First-principles data

Crystal & Symmetry & System & measured & Functional & Remark & Enthalpy of formation [eV atom⁻¹] \\
\hline
Ti2RhCu & P4mm & - & - & GGA-PBEsol & - & -0.37 \\
LiNi2Si & Fm-3m & - & - & r²SCAN & - & -0.50 \\
C4Si3W & P3m1 & - & - & SCAN & doubtful: it includes the strain energy of another functional's geometry & 0.00 \\
defect chalcopyrite Ga2HgTe4 & - & - & - & GGA-PBE & - & -0.30 \\
ScP2 & P6/mmm & - & - & r²SCAN & - & -0.52 \\
CN2Ti3 & I4/mmm & - & - & rev-vdW-DF2 & - & -1.64 \\
Nowotny–Juza AsLiZn & - & - & - & PBEsol+D3 & - & -0.48 \\
Al5Ta & P6322 & - & - & PET-OMAD-S (machine-learned potential) & - & -0.18 \\
CuRu3 & P-6m2 & - & - & GGA-PBEsol & - & 0.12 \\
delta′-NNb & - & - & NNb (phase not stated): formation enthalpy -237.42 kJ/mol (298 K) & vdW-DF & - & -1.31 \\
Al4AsP3 & P-43m & - & - & GGA-PBEsol & - & -0.53 \\
layered LiO2Rh & R-3m & - & - & GGA-PBE & - & -1.17 \\
Si5Sn3 & P-43m & - & - & GGA-PBE & - & 0.14 \\
scheelite-type BaO4W & I41/a & - & formation enthalpy -407.7 kcal/mol (298 K) & LDA & - & -2.98 \\
Ag3Cu3Sn2 & P-6m2 & - & - & GGA-PBE & - & 0.09 \\
AgRu3 & P4/mmm & - & - & GGA-PBEsol & - & 0.36 \\
Al5CuTaW & P4/mmm & - & - & r²SCAN & - & -0.19 \\
NbMo & P4/mmm & 3 + 3 superlattice & - & GGA-PBEsol & - & -0.07 \\
Ca6AsP2I3 & C2/m & - & - & GGA-PBEsol & - & -1.50 \\
Al3CoNiPt & P4mm & - & - & GGA-PBEsol & - & -0.73 \\
InNb6Sn & Pm-3 & - & - & AM05 & doubtful: it includes the strain energy of another functional's geometry & -0.11 \\
Ga3Pt2 & P-3m1 & - & - & WC & - & -0.62 \\
Hf2N4NbZr & I-4m2 & - & - & RPBE & - & -1.39 \\
C2Ta3Ti & P3m1 & - & - & r²SCAN & - & -0.73 \\
ZrSiO4 & I41/amd & - & formation enthalpy -2023.8 kJ/mol (zircon, 298 K) & LDA & - & -3.56 \\
GaAl2PSb2 & P3m1 & - & - & LDA & - & -0.26 \\
N4Nb2TiZr & I-4m2 & - & - & GGA-PBEsol & - & -1.53 \\
W2PdB2 & Immm & - & - & r²SCAN & - & -0.19 \\
Al3IrNiPt & P4mm & - & - & r²SCAN & - & -0.90 \\
CuPt7 & Fm-3m & - & - & GGA-PBE & - & -0.07 \\
Cd3S4Sn & P4/mmm & - & - & GGA-PBEsol & - & -0.51 \\
cubic perovskite CdCl3Cs & - & - & CdCl3Cs (6-layer polytype, P63/mmc): formation enthalpy -873 kJ/mol, or -1.81 eV/atom (powder, 298.1 K, solution calorimetry) & MACE-MPA-0+D3(BJ) (machine-learned potential) & - & -1.70 \\